Computed values

At the PBE0@PBE level, InBAl2As4 (Pm) shows a calculated smallest direct gap of 1.848 eV. At the HSE03 level, ordered ZnS$_{0.6}$Se$_{0.2}$Te$_{0.2}$ (Imm2) shows a calculated smallest direct gap of 1.986 eV. At the mBJ level, ordered Zn$_{0.5}$Cd$_{0.5}$In$_{2}$Se$_{4}$ (C2) (ε_[001] = -1%, uniaxial) shows a calculated smallest direct gap of 1.941 eV. According to HSE06, germanium monosulfide (GeS) (Fm$\bar{3}$m) (constrained to the GeSe lattice) has a calculated smallest direct gap of 0.696 eV. In the lab, unstrained GeS (Pnma) shows a smallest direct gap of 1.6 eV (single crystal, room-temperature absorption). At the PBEsol level, Mg6CdO7 (R-3m) (on the lattice of Mg6ZnO7) shows a calculated smallest direct gap of 2.848 eV. According to HSE06, ScB$_{2}$N$_{3}$ (Amm2) (constrained to the AlB$_{2}$N$_{3}$ lattice) has a calculated smallest direct gap of 1.986 eV. According to HSE06@PBE, NaLaHf$_{2}$O$_{6}$ (Amm2) (2 GPa) has a calculated smallest direct gap of 5.896 eV. According to LDA, a two-dimensional crystal of InSbSeTe$_{2}$ (biaxial in-plane strain ε = +1%) has a calculated smallest direct gap of 0.629 eV. At the PBE0@PBE level, SrAs$_{2}$O$_{6}$ (P$\bar{3}$1m) shows a calculated smallest direct gap of 6.674 eV. At the PBE level, CsGeI3 (P21/m) shows a calculated smallest direct gap of 2.688 eV. Experimentally, CsGeI3 (R3m) has a band gap of 1.6 eV. According to PBE, ordered In$_{0.25}$Al$_{0.75}$N (P3m1) (2 GPa) has a calculated smallest direct gap of 1.442 eV. According to TPSS, rutile tin dioxide has a calculated smallest direct gap of 0.900 eV. Experimentally, it has a band gap of 3.6 eV (bulk). According to HSE06, bismuth scandate (BiScO$_{3}$) (R3c) has a calculated smallest direct gap of 4.269 eV. At the HSE03 level, TiSnS$_{4}$ (I$\bar{4}$) shows a calculated smallest direct gap of 2.014 eV. According to LDA, layered perovskite strontium orthotitanate has a calculated smallest direct gap of 2.115 eV. At the r2SCAN level, a two-dimensional crystal of Bi$_{3}$GaSe$_{3}$Te$_{3}$ shows a calculated smallest direct gap of 1.038 eV. At the HSE06@PBE level, Al$_{3}$Ta$_{3}$N$_{8}$ (Pm) ((001) in-plane biaxial strain of +1.5%) shows a calculated smallest direct gap of 3.849 eV. At the HSE06 level, 1T-ZrS2 (P-3m1) (on the lattice of ZrSe2) shows a calculated smallest direct gap of 2.482 eV. At the PBE level, a sheet of Bi2Sb4Se6Te3 shows a calculated smallest direct gap of 1.036 eV. At the B3LYP level, MgGaSe$_{2}$I (P2/m) shows a calculated smallest direct gap of 1.803 eV. According to PBEsol0, ordered Sc$_{0.8}$In$_{0.2}$N (I4/mmm) has a calculated smallest direct gap of 1.911 eV. At the rSCAN level, InGaSe2 (I222) (+3.6% biaxial strain in the (001) plane) shows a calculated smallest direct gap of 0.417 eV. At the GW (G0W0@PBE) level, hexagonal chromium disilicide shows a calculated smallest direct gap of 0.677 eV. Experimentally, it has a smallest direct gap of 0.67 eV (optical absorption). According to r2SCAN, iron trigallide (FeGa$_{3}$) (P4$_{2}$/mnm) has a calculated smallest direct gap of 0.892 eV. According to HSE06, Pb3CdSSe3 (R3m) (+2% biaxial strain in the (0001) plane, other dimensions held) has a calculated smallest direct gap of 0.963 eV. At the PBE level, ordered Na$_{0.5}$Li$_{0.5}$BiO$_{3}$ (R3) shows a calculated smallest direct gap of 1.341 eV. At the HSE06@PBE level, ordered In$_{0.5}$GaAl$_{0.5}$O$_{3}$ (Cm) ((001) in-plane biaxial strain of +0.5%) shows a calculated smallest direct gap of 4.155 eV. According to rVV10, zinc-blende InP (F-43m) has a calculated smallest direct gap of 0.294 eV. Experimentally, it has a band gap of 1.35 eV (cubic (-43m)). According to PBEsol0, Cd$_{2}$Ti$_{2}$P$_{3}$Cl$_{3}$ (C2/m) (3 GPa) has a calculated smallest direct gap of 1.884 eV. At the LDA level, Ba$_{3}$HfTi$_{2}$O$_{9}$ (P4/mmm) (6 GPa) shows a calculated smallest direct gap of 1.921 eV. According to HSEsol, corundum-type In2O3 (R-3c) has a calculated smallest direct gap of 2.621 eV. In experiments on In2O3 (cubic, Ia-3), the band gap is 2.8 eV (direct). At the r2SCAN0 level, SnGeSiO$_{6}$ (P2) shows a calculated smallest direct gap of 5.657 eV.